According to GFN1-xTB (tight binding), In3PAs2 [No. 156] has a bulk modulus of 57 GPa.
According to SevenNet-l3i5 (machine-learned potential), Nb2O5 [P2/m] has a ΔEf of -2.51 eV atom⁻¹. In the lab, it shows a formation enthalpy of -454 kcal/mol (high-temperature form, 298 K).
At the PW91 level, BeY2As2Te [No. 187] shows an average volume per atom of 29.6 A^3/atom.
According to DFT-LDA, Pb (metallic lead) [No. 229] has a density of states within about 0.2 eV of the Fermi energy of 0.567 states/eV per atom and an average Fermi velocity of 13.66 10⁵ m/s.
At the MACE-MPA-0 (machine-learned potential) level, PbTiO3 [I4/mcm] shows an average volume per atom of 12.6 A^3/atom. Measurements on PbTiO3 (P4mm) find a volume of 12.63 Å³/atom (diffraction).
According to HSE06 hybrid DFT, ScAlN2 [P4/mmm] has a calculated smallest direct gap of 1.825 eV.
At the MS2 level, CdSiP2 (cadmium silicon diphosphide) [No. 115] (at p = 2 GPa) shows an average volume per atom of 20.6 A^3/atom.
According to DFT (PBE), Ti3HfCP3 [No. 160] (uniaxially strained by -3% along [0001]) has a density of states within about 0.2 eV of the Fermi energy of 0.504 states/eV per atom, an energy difference ΔE with respect to the unstrained lattice of 7.139 meV/atom and a uniaxial tensile stress (negative in compression) of -5.006 GPa.
At the DFT (PBEsol) level, Mo3Pd [Pm-3m] (on the lattice of Mo3Ni) shows a nearest-neighbor distance averaged over all atoms of 2.708 Å and an average nearest-neighbor distance at the 12-coordinate Pd site of 2.708 Å.
According to DFT (PBEsol), Co3Pd [No. 12] (+1.5% (001) biaxial strain, out-of-plane dimension fixed) has a magnetic moment per atom of 1.37 μB per atom.
At the MACE-MPA-0 (machine-learned potential) level, Pt2NiCu3 [No. 164] ((0001) plane strained biaxially by +1%) shows an energy difference ΔE with respect to the unstrained lattice of 2.772 meV/atom and a direction-averaged in-plane stress σip (positive for tension) of 3.226 GPa.
According to PW91, Li2NbAsO6 [No. 146] (remark: doubtful) has an orientationally averaged effective hole mass (harmonic average) of 3.425 m0.
At the SevenNet-l3i5 (machine-learned potential) level, K8GaNbO8 [No. 12] shows a ΔEf of -1.50 eV atom⁻¹.
At the r2SCAN meta-GGA level, a sheet of NbS2 shows a density of states within about 0.2 eV of the Fermi energy of 0.889 states/eV per atom.
According to PET-OMAD-S (machine-learned potential), Sr2MgWO6 [I4/m] (-3% biaxial strain in the (001) plane) has an average volume per atom of 11.8 A^3/atom.
At the DFT (PBE) level, Ni [Fm-3m] (spins ferromagnetic) shows a density of states within about 0.4 eV of the Fermi energy of 1.554 states/eV per atom, a spin polarisation near the Fermi level of -67.88 % and a largest on-site spin moment of 0.640 μ_B. Experimentally, Ni (Fm-3m) has an ordered moment of 0.62 μB (for Ni, neutron scattering).
At the DFT (PBEsol) level, wurtzite AlP [P63mc] shows an elastic stiffness coefficient c33 of 172.3 GPa, an elastic stiffness coefficient c44 of 36.15 GPa, a Poisson's ratio from the Hill-averaged bulk and shear moduli of 0.282, an empirically estimated Vickers hardness of 6.692 GPa, a polycrystalline longitudinal sound velocity of 7.872 km/s and a vt (polycrystal) of 4.338 km/s. In the lab, AlP (zincblende, F-43m) shows a Vickers hardness of 9.4 GPa.
At the MACE-MPA-0 (machine-learned potential) level, GeSnO4 [No. 65] shows a ΔEf of -1.76 eV atom⁻¹.
At the DFT (PBEsol) level, InAl3P2As2 [No. 25] ((010) plane strained biaxially by +1.5%) (remark: doubtful) shows an ε(0) of 12.3.
At the DFT (PBEsol) level, AlCu [Pm-3m] shows a density of states within about 0.2 eV of the Fermi energy of 0.323 states/eV per atom, an average Fermi velocity of 8.950 10⁵ m/s and an energy relative to the P-1 phase of 68.05 meV/atom.
According to MACE-MPA-0 (machine-learned potential), B1 indium(III) nitride ((001) plane strained biaxially by +1.5%) has an energy difference ΔE with respect to the unstrained lattice of 4.883 meV/atom and a direction-averaged in-plane stress σip (positive for tension) of 3.883 GPa.
According to HSE06 hybrid DFT, a 2D sheet of WTiS2Te2 has a calculated bandgap of 0.00 eV.
According to r2SCAN meta-GGA, GaAl5N6 [No. 187] has an average volume per atom of 9.9 A^3/atom.
According to revPBE, TiNbAlC [P-6m2] (P-6m2 order with 33% unlike pairs) has a density of states within about 0.4 eV of the Fermi energy of 0.342 states/eV per atom.